Computed values

compound & symmetry & system & functional & average volume per atom [A^3/atom] & experimental value \\
\hline
AgCuIn2Se4 & I-4, no. 82 & at 4 GPa & GGA-PBEsol & 24.2 & - \\
NiCuS2 & P-4m2, no. 115 & - & rVV10 & 17.5 & - \\
3R-ScCuO2 & - & - & GGA-PBEsol & 12.6 & volume 12.75 Å³/atom (diffraction) \\
Zr2AgAuZn2 & P-6m2, no. 187 & at 2.5 GPa & PET-MAD-S 1.6 (machine-learned potential) & 17.5 & - \\
CuPt-ordered Ga2AsSb & - & - & r²SCAN & 25.8 & - \\
CoAuCu & P3m1, no. 156 & under biaxial strain of +1% in the (11-20) plane & MACE-MPA-0 (machine-learned potential) & 14.2 & - \\
BaAl2Si2 & P-3m1, no. 164 & - & DFT-LDA & 23.2 & BaAl2Si2 (Pnma): volume 23.12 Å³/atom (10 K, diffraction) \\
HfMoS3Te & P3m1, no. 156 & - & HSE06+D3(BJ) & 19.7 & - \\